{"formula": "TiMo3S6Te2", "sg": "P3m1", "xc": "HSE06+D3(BJ)", "calculated energy gap [eV]": 0.00}
{"formula": "ZnCN2", "sg": "P63/mmc", "xc": "RPA@r²SCAN", "formation energy per atom [eV/atom]": -0.02}
{"formula": "UKO3", "sg": "No. 221", "xc": "hybrid DFT (HSE06)", "calculated energy gap [eV]": 3.41}
{"formula": "Cs2Te3", "sg": "Cmc21", "case": "+2% uniaxial strain along [100]", "xc": "MACE-MPA-0 (machine-learned potential)", "elastic strain energy [meV per atom]": 0.701, "σ_uniaxial (tensile > 0) [GPa]": 0.237}
{"formula": "AlK2F6", "sg": "No. 164", "case": "at 15 GPa", "xc": "DFT (PBEsol)", "electronic density of states near the Fermi level (within about 0.2 eV) [states/eV per atom]": 1.214, "shear modulus (VRH average) [GPa]": 30.60, "E_VRH [GPa]": 83.89, "elastic stiffness coefficient c11 [GPa]": 151.8, "elastic stiffness coefficient c12 [GPa]": 88.90, "elastic stiffness coefficient c13 [GPa]": 87.74}
{"formula": "In5P2As3", "sg": "No. 119", "case": "+1.6% biaxial strain in the (110) plane", "observed": "In5P2As3 (alloy, F-43m): band gap 0.79 eV (film, 77 K, photoluminescence)", "xc": "revPBE0", "remark": "doubtful: the k-mesh, or the interpolation on it, may be too coarse", "calculated lowest direct bandgap [eV]": 1.204}
{"formula": "zinc-blende SiGe", "sg": "No. 216", "case": "+2% uniaxial strain along [001]", "xc": "rSCAN", "conduction-band effective mass [m_0]": 0.27}
{"formula": "Hf12Te3S", "sg": "No. 1", "case": "+3.6% biaxial strain in the (001) plane", "xc": "DFT (r2SCAN)", "calculated energy gap [eV]": 0.00}
{"formula": "PZO (PbZrO3)", "sg": "No. 38", "xc": "HSE06+BSE", "median ħω of optical transitions [eV]": 6.117}
{"formula": "monoclinic aluminium niobate", "case": "+0.8% uniaxial strain along [010]", "xc": "PET-OMat-S (machine-learned potential)", "volume per atom [Å³ per atom]": 12.3}
{"formula": "ZrAl4GeS10", "sg": "No. 38", "xc": "DFT (r2SCAN)", "volume per atom [Å³ per atom]": 20.7}
{"formula": "magnesium hexafluorozirconate (MgZrF6)", "sg": "No. 123", "case": "+0.8% biaxial strain in the (001) plane", "xc": "hybrid DFT (HSE06)", "volume per atom [Å³ per atom]": 17.0}
{"formula": "Na2CsAs", "sg": "No. 166", "xc": "DFT (PBEsol)", "elastic stiffness coefficient c44 [GPa]": 5.47, "VRH Poisson's ratio": 0.203, "longitudinal wave velocity of the polycrystalline aggregate [km s⁻¹]": 2.842, "polycrystalline shear wave velocity [km s⁻¹]": 1.734, "θD from the mean sound velocity [K]": 177.1}
{"formula": "Sn2Pb2S3Te", "sg": "No. 25", "case": "-3.6% uniaxial strain along [100]", "xc": "BEEF-vdW", "elastic strain energy [meV per atom]": 6.084, "σ_uniaxial (tensile > 0) [GPa]": -1.786}
{"formula": "Bi2Se2Te", "sg": "No. 6", "observed": "Bi2Se2Te (alloy, R-3m): band gap 0.25 eV (ARPES at 10-80 K)", "xc": "GW (G0W0@r²SCAN)", "calculated lowest direct bandgap [eV]": 0.762}
{"formula": "V2CrS4Se2", "sg": "P3m1", "case": "+2.25% biaxial strain in the (0001) plane", "xc": "rev-vdW-DF2", "unit-cell edge length a [Å]": 3.240, "unit cell dimension c [Å]": 18.44, "crystallographic density Dx [g cm⁻³]": 4.357, "average distance from each atom to its closest neighbor [Å]": 2.393, "shortest Se nearest-neighbour distance [Å]": 2.432, "longest Se–neighbour distance in the first coordination sphere [Å]": 2.435}
{"formula": "YLiO2", "sg": "P63/mmc", "xc": "SCAN", "conduction-band effective mass [m_0]": 0.53}
{"formula": "AgCrZr2", "sg": "No. 123", "case": "-1% biaxial strain in the (001) plane", "xc": "DFT (PBEsol)", "volume per atom [Å³ per atom]": 17.8}
{"formula": "Ga4Au3NiCa2", "sg": "No. 115", "xc": "hybrid DFT (HSE06)", "formation energy per atom [eV/atom]": -0.52}
{"formula": "AlGaPt2Zr2", "sg": "No. 187", "xc": "PET-OMat-S (machine-learned potential)", "min. optical phonon freq. at Γ (imag. as negative) [cm⁻¹]": 34.18}
{"formula": "Zn2Ca2Sr3Ba5", "sg": "No. 107", "case": "I4mm order with 29% unlike pairs", "xc": "r²SCAN+SOC", "remark": "doubtful: it includes the strain energy of another functional's geometry", "formation energy per atom [eV/atom]": -0.04}
{"formula": "IrZrSi", "sg": "No. 189", "xc": "DFT (LDA)", "remark": "doubtful: it includes the strain energy of another functional's geometry", "formation energy per atom [eV/atom]": -1.13}
{"formula": "CAl4Cl6O", "sg": "No. 160", "xc": "rVV10", "conduction-band effective mass [m_0]": 1.58}
{"formula": "NbHf3N4", "sg": "No. 69", "xc": "DFT (r2SCAN)", "electronic density of states near the Fermi level (within about 0.4 eV) [states/eV per atom]": 0.292, "ΔE relative to the Pmmm configuration [meV per atom]": -11.20}